[LDA] CsCl-type LiHg [Pm-3m]: volume per atom = 17 Å³/atom [lab value: volume = 17.76 Å³/atom (diffraction)]